{"compound": "trigonal magnesium arsenide", "space_group": "No. 164", "system": "lattice fixed to that of Mg₃Sb₂", "method": "r²SCAN", "calculated minimum vertical band gap [eV]": 0.681, "expt.": "unstrained Mg3As2 (cubic, Ia-3): band gap = 2.6 eV"}
{"compound": "rhombohedral SnAl₂SrO₆", "space_group": "No. 155", "system": "pressure: 12 GPa", "method": "GGA-PBEsol", "calculated minimum vertical band gap [eV]": 0.891}
{"compound": "trigonal yttrium oxyselenide", "space_group": "No. 164", "system": "-2% [0001] uniaxial strain", "method": "LAK", "calculated minimum vertical band gap [eV]": 3.286}
{"compound": "WMoS3Te", "space_group": "P3m1", "system": "-4.5% biaxial strain in the (0001) plane", "method": "PBE+D3(BJ)", "calculated minimum vertical band gap [eV]": 0.851}
{"compound": "rhombohedral Al₂GaInO₆", "space_group": "No. 146", "system": "-3.6% (0001) biaxial strain", "method": "HSE06@PBE", "calculated minimum vertical band gap [eV]": 5.116}
{"compound": "monoclinic ordered Hf₀.₅Zr₀.₅O₂", "space_group": "No. 7", "system": "pressure: 16 GPa", "method": "HSE06@PBE", "calculated minimum vertical band gap [eV]": 6.336}
{"compound": "Rh2O3(II)-type gallium oxide", "system": "+2.4% (001) biaxial strain", "method": "HSE06@PBE", "calculated minimum vertical band gap [eV]": 3.692, "expt.": "unstrained Ga2O3 (β, C2/m): smallest direct gap = 4.9 eV (ARPES)"}
{"compound": "ordered Mg₀.₅Cd₀.₅I₂", "system": "2D form", "method": "GGA-PBEsol", "calculated minimum vertical band gap [eV]": 2.510}
{"compound": "orthorhombic HgZnSSe", "space_group": "No. 25", "system": "-1.5% (001) biaxial strain", "method": "HSE06", "calculated minimum vertical band gap [eV]": 1.050}
{"compound": "monoclinic PtPdRb₄C₄", "space_group": "No. 12", "method": "HSE06@PBE", "calculated minimum vertical band gap [eV]": 2.225}
{"compound": "SiCO4", "space_group": "Cmmm", "system": "at 2 GPa", "method": "HSE06@PBE", "calculated minimum vertical band gap [eV]": 4.382}
{"compound": "tetragonal BaTiO3", "space_group": "P4mm", "system": "+1.6% biaxial strain in the (110) plane, other dimensions held", "method": "GGA-PBE", "calculated minimum vertical band gap [eV]": 2.328, "expt.": "unstrained BaTiO3 (tetragonal, P4mm): smallest direct gap = 3.05 eV (single crystal, 298 K, from k^2 extrapolation, optical absorption edge)"}
{"compound": "WMoO4", "system": "sheet", "method": "r2SCAN+rVV10", "calculated minimum vertical band gap [eV]": 1.899}
{"compound": "trigonal ordered Mg₀.₅Zn₀.₅O", "space_group": "No. 156", "method": "GGA-PBE", "calculated minimum vertical band gap [eV]": 1.629, "expt.": "Mg0.5Zn0.5O (alloy, P63mc): band gap = 4.5 eV (film)"}
{"compound": "CsCl-type rubidium chloride", "system": "+1.2% [110] uniaxial strain", "method": "HSE06@PBE", "calculated minimum vertical band gap [eV]": 6.489, "expt.": "unstrained RbCl (NaCl structure, Fm-3m): band gap = 8.5 eV"}
{"compound": "cubic lithium aluminum hydride", "space_group": "No. 215", "system": "(110) biaxial strain, ε_∥ = +1.5%, ε_⊥ = 0", "method": "HSE06@PBE", "calculated minimum vertical band gap [eV]": 6.486}
{"compound": "rhombohedral ordered ZnSe₀.₅Te₀.₅", "space_group": "No. 160", "system": "pressure: 3 GPa", "method": "GGA-PBEsol", "calculated minimum vertical band gap [eV]": 0.602, "expt.": "ZnSe0.5Te0.5 (alloy, F-43m) at ambient pressure: band gap = 2.3 eV"}
{"compound": "B3 aluminum arsenide", "method": "GW (G0W0@PBE)", "calculated minimum vertical band gap [eV]": 2.476, "expt.": "smallest direct gap = 2.9 eV (300 K)"}
{"compound": "hexagonal mercury sulfide", "space_group": "No. 186", "method": "HSE06", "calculated minimum vertical band gap [eV]": 0.480, "expt.": "HgS (P3221): band gap = 2.0 eV"}
{"compound": "trigonal ordered Ga₀.₅Al₀.₅As", "space_group": "No. 156", "method": "GW (G0W0@LDA)", "calculated minimum vertical band gap [eV]": 1.032}
{"compound": "monoclinic ZrGe₃Si₂N₈", "space_group": "No. 5", "method": "HSE06@PBE", "calculated minimum vertical band gap [eV]": 3.127}
{"compound": "monoclinic Ga₂InN₃", "space_group": "No. 8", "system": "+2% (100) biaxial strain", "method": "HSE06@PBE", "calculated minimum vertical band gap [eV]": 1.408}
{"compound": "monoclinic ordered Cd₀.₇₅Zn₀.₂₅Se", "space_group": "No. 8", "method": "HSE06@PBE", "calculated minimum vertical band gap [eV]": 1.426}
{"compound": "tetragonal InScY₂N₄", "space_group": "No. 139", "system": "+1% (110) biaxial strain", "method": "PBE0", "calculated minimum vertical band gap [eV]": 1.857}